DFT results

Within PBE+D3(BJ), WSe$_{3}$ (P$\bar{4}$2$_{1}$m) is found to have a formation energy from the elements of 0.13 eV atom⁻¹.
An isolated sheet of Zn$_{2}$NBr (+2% in-plane biaxial strain) was studied in PBEsol+SOC, where its theoretical electronic band gap equals 0.60 eV.
Within PBE+D3(BJ), TiPb$_{2}$S$_{6}$ (P$\bar{3}$m1) (-1.5% isotropic strain within the (0001) plane) is found to have a strain-induced change in total energy of 3.908 meV atom⁻¹ and an average in-plane normal stress (+ tensile, − compressive) of -1.924 GPa.
Within DFT (LDA), Ruddlesden–Popper Sr$_{3}$Ru$_{2}$O$_{7}$ (I4/mmm) is found to have a net magnetization of 0.22 Bohr magnetons per atom.
Within CHGNet 0.3.0 (machine-learned potential), MgCd$_{3}$Zn$_{4}$O$_{8}$ (P3m1) (+1.5% isotropic strain within the (0001) plane) is found to have a volume of 14.3 Å³/atom.
Within optB86b-vdW, TaNbWC$_{3}$ (P3m1) is found to have a DOS within ~0.2 eV of E$_{F}$ of 0.419 states/eV per atom.
Within DFT (PBEsol), IrSi (P2$_{1}$3) (+1% [001] uniaxial strain, lateral dimensions fixed) (remark: without LO-TO splitting) is found to have a maximum zone-center phonon frequency (no LO-TO splitting) of 354 1/cm.
Ca$_{3}$Zn$_{2}$CdS$_{3}$Se$_{3}$ (P31m) was studied in DFT (PBEsol), where its theoretical minimum vertical band gap equals 1.531 eV.
Within DFT (PBEsol), Sr$_{2}$HfTiO$_{6}$ (P4/mmm) (remark: doubtful) is found to have a CBM effective mass of 0.64 m_0.
Within DFT (PBE), TaTiN2 (Imm2) (on the lattice of TaVN2) is found to have a mean nearest-neighbour distance of 2.153 Å and a mean bond length between the Ti site and its 6 nearest neighbours of 2.159 Å.
GaAlPSb (R3m) was studied in DFT (PBEsol), where its CBM effective mass equals 0.29 m_0.
α-quartz SiO2 (P3221) (-1.5% uniaxial strain along [1-100]) was studied in DFT (PBEsol) (remark: without LO-TO splitting), where its maximum zone-center phonon frequency (no LO-TO splitting) equals 1140 1/cm. In the lab, unstrained SiO2 (P3221) shows a highest zone-centre phonon of 1157 cm⁻¹ (1.5 K, infrared reflectivity fit).
Ga$_{2}$AlN$_{3}$ (Cc) was studied in vdW-DF-cx, where its CBM effective mass equals 0.20 m_0.
CuGa$_{2}$Al$_{3}$O$_{8}$ (P1) was studied in DFT (r2SCAN), where its theoretical minimum vertical band gap equals 0.836 eV.
LaIrSi$_{3}$ (I4mm) ((110) in-plane biaxial strain of -2.25%, no out-of-plane cell relaxation) was studied in SCAN, where its DOS within ~0.2 eV of E$_{F}$ equals 0.299 states/eV per atom.
Within DFT (LDA), B2 NaI (remark: without LO-TO splitting) is found to have a maximum zone-center phonon frequency (no LO-TO splitting) of 64 1/cm. Experimentally, NaI (Fm-3m) has a highest zone-centre phonon of 115 cm⁻¹ (film, far-infrared transmission).